CHGNet 0.3.0 (machine-learned potential) run on Ca2GaVO6 (space group No. 14) finished: arithmetic mean of the Voigt and Reuss shear moduli = 64.71 GPa, modulus of elasticity (Hill average) = 169.6 GPa, Poisson's ratio (Voigt–Reuss–Hill average) = 0.310, longitudinal sound velocity v_l (polycrystalline) = 7.319 km/s, v_t (polycrystal) = 3.839 km/s, Debye temperature from elastic constants = 570.9 K
PET-OMat-S (machine-learned potential) run on Pb3Nb2O8 (space group No. 5) (remark: without LO-TO splitting) finished: highest-frequency Γ mode without LO–TO splitting = 792 cm-1
HSE06@PBE run on 2H-tin disulfide, under biaxial strain of -1.2% in the (0001) plane finished: computed minimum direct band gap = 2.704 eV [experimental value: unstrained SnS2 (CdI2 type, P-3m1): smallest direct gap 2.88 eV (single crystal, forbidden direct transitions, optical absorption)]
DFT-HSE06 run on SnPtS4 (space group No. 10) finished: computed band-gap energy = 1.31 eV
RPBE run on Hf2TiVN4 (space group No. 65) finished: magnetic moment per atom = 0.13 μB/atom
PBE+D3(BJ) run on BiScSe2Te (space group No. 160) finished: D_calc = 6.578 g/cc, average nearest-neighbor distance ⟨d_NN⟩ = 2.823 Å, a-axis length = 4.040 Å, lattice constant c = 28.90 Å, average of the 6 shortest interatomic distances from the Sc site = 2.829 Å
MACE-MPA-0 (machine-learned potential) run on hexagonal lithium zinc antimonide (space group No. 186), at a pressure of 1.5 GPa finished: average volume per atom = 20.1 Å3/atom
DFT-PBEsol run on Hf2TiSnO8 (space group Immm) finished: hole effective mass (harmonic mean over directions) = 1.845 m_0
WC run on AgInCuSn (space group Pm) finished: density of states within about 0.2 eV of the Fermi energy = 0.350 states/eV per atom
PBE+D3(BJ) run on WMoSSe3 (space group No. 31) (remark: doubtful) finished: CBM effective mass = 0.51 m_0
rVV10 run on Sn (space group Fm-3m) finished: average volume per atom = 29.2 Å3/atom [experimental value: Sn (I41/amd): volume 27.06 Å³/atom (298 K, diffraction)]
DFT-PBE run on MnFePBr, two-dimensional (2D) nanosheet (remark: doubtful) finished: work function φ = 5.15 eV